alpha-CuSCN: calculated and measured properties

Volume. Calculations give 15.73 Å³/atom with DFT (PBEsol), 16.97 Å³/atom with PBE0, 16.28 Å³/atom with r²SCAN-L, 16.45 Å³/atom with optB88-vdW, 16.12 Å³/atom with r2SCAN meta-GGA, 17.01 Å³/atom with HSE06 hybrid DFT, 16.1 Å³/atom with vdW-DF3-opt2, 15.77 Å³/atom with r²SCAN+D3, 15.86 Å³/atom with OFR2, 16.21 Å³/atom with MS2, 16.79 Å³/atom with DFT (PBE), 15.03 Å³/atom with DFT-LDA, 15.84 Å³/atom with r²SCAN+D4 and 15.92 Å³/atom with PBE+D3. Measurements give 16.53 Å³/atom (diffraction).